DFT results

ZrRuMnAl in F-43m, cubic was studied in r2SCAN+SOC, where its mean density of states in a window of roughly ±0.2 eV centred on E_F equals 0.738 states/eV per atom, its largest on-site spin moment equals 3.570 μB and its max. abs. orbital moment on a single atom equals 0.014 μB. Within PET-OMat-S (machine-learned potential), MgPd4Cu4 in I4/mmm is found to have a softest optical mode frequency at q = 0 (negative if unstable) of 116.8 cm^-1. MgGeAl2In2Se8 in Cm, monoclinic was studied in MACE-MPA-0 (machine-learned potential), where its bulk modulus B equals 54 GPa. Nb5Se4 in I4/m, tetragonal (shear strain of +1.5% between the [001] and [100] directions) was studied in r²SCAN, where its mean NN distance equals 2.639 Å, its min. Nb–1NN distance equals 2.613 Å and its maximum distance from Nb to its first-shell neighbors equals 2.894 Å. Within PET-OMat-S (machine-learned potential), TiVWCo9 in R3m, rhombohedral (-1.2% isotropic strain within the (11-20) plane) is found to have a ΔE vs. the undeformed cell of 4.479 meV per atom and a ⟨σ_∥⟩ (tension positive) of -5.388 GPa. Within r²SCAN, UOsGa5 in P4/mmm, tetragonal is found to have an average volume per atom of 18.2 Å³/atom. Within MACE-MPA-0 (machine-learned potential), K2InBiCl6 in R3, rhombohedral (remark: without LO-TO splitting) is found to have a highest phonon wavenumber at q = 0 (without LO–TO splitting) of 236 cm^-1. Within r²SCAN, FePt2Ni in P4/mmm, tetragonal (-1.5% isotropic strain within the (001) plane) is found to have a mean density of states in a window of roughly ±0.2 eV centred on E_F of 0.572 states/eV per atom, a Fermi-surface average of v_F of 4.519 10⁵ m/s, a spin polarization near the Fermi level of -51.63 %, a largest on-site spin moment of 3.483 μB, a ΔE vs. the undeformed cell of 6.253 meV per atom and a ⟨σ_∥⟩ (tension positive) of -5.171 GPa. Within LDA, Zr4N3 in R3m, rhombohedral (remark: doubtful: the average over energy may be far from the value at the Fermi level itself, and can even change the other way) is found to have a mean density of states in a window of roughly ±0.2 eV centred on E_F of 0.637 states/eV per atom. Within SevenNet-0 (machine-learned potential), Ge3ZrO8 in P-42m, tetragonal is found to have an enthalpy of formation of -1.91 eV atom⁻¹. Within rVV10, C18H12Br4 in P-1, triclinic (+2.4% biaxial strain parallel to (001), zero out-of-plane strain) (remark: doubtful) is found to have a direction-averaged hole mass m_h (harmonic mean) of 0.562 m_0. As measured, unstrained Nb2Se (C2/m) has a volume of 18.51 Å³/atom (diffraction). Within rVV10, Nb2Se in P4/nmm (+1% biaxial strain in the (001) plane) is found to have an average volume per atom of 20.1 Å³/atom.